{"compound": "ThHf2N4", "space_group": "No. 62", "method": "r2SCAN meta-GGA", "volume [Å³ per atom]": 13.2}
{"compound": "Ni2Zn3", "space_group": "No. 139", "method": "r2SCAN meta-GGA", "volume [Å³ per atom]": 12.1}
{"compound": "Mn3GaC", "space_group": "No. 63", "measured": "Mn3GaC (Pm-3m): volume = 11.83 Å³/atom (diffraction)", "method": "r2SCAN meta-GGA", "volume [Å³ per atom]": 11.8}
{"compound": "Al5As3Se3", "space_group": "Cm", "method": "r2SCAN+rVV10", "volume [Å³ per atom]": 23.7}
{"compound": "SnTa3O6", "space_group": "No. 173", "method": "r2SCAN meta-GGA", "volume [Å³ per atom]": 14.1}
{"compound": "CaNiN", "space_group": "P42/mmc", "measured": "volume = 14.98 Å³/atom (diffraction)", "method": "r2SCAN meta-GGA", "volume [Å³ per atom]": 14.6}
{"compound": "Ba2La4O3N3", "space_group": "No. 164", "method": "r2SCAN+rVV10", "volume [Å³ per atom]": 18.9}
{"compound": "orthorhombic LaGaO3", "measured": "volume = 11.74 Å³/atom (diffraction)", "method": "r2SCAN+U", "volume [Å³ per atom]": 11.8}
{"compound": "VFePt2", "space_group": "Pmmn", "method": "r2SCAN meta-GGA", "volume [Å³ per atom]": 14.1}
{"compound": "RaBe13", "space_group": "No. 226", "method": "r2SCAN meta-GGA", "volume [Å³ per atom]": 11.1}
{"compound": "Sr16AuTi6TaO32", "space_group": "No. 123", "method": "r2SCAN meta-GGA", "volume [Å³ per atom]": 13.9}
{"compound": "alpha-AgGaO2", "space_group": "R-3m", "measured": "AgGaO2 (Pna21): volume = 13.59 Å³/atom (293 K, diffraction)", "method": "HSE06+D3", "volume [Å³ per atom]": 11.7}
{"compound": "La2RuCu2", "space_group": "Cmcm", "method": "r2SCAN meta-GGA", "volume [Å³ per atom]": 21.9}
{"compound": "LaCoGe3", "space_group": "No. 107", "measured": "volume = 18.67 Å³/atom (diffraction)", "method": "r2SCAN meta-GGA", "volume [Å³ per atom]": 18.6}
{"compound": "NiCd7Si8As12P4", "space_group": "No. 1", "method": "B3LYP", "volume [Å³ per atom]": 23.8}
{"compound": "Sc13Hf15N29", "space_group": "No. 8", "method": "r2SCAN+rVV10", "volume [Å³ per atom]": 11.6}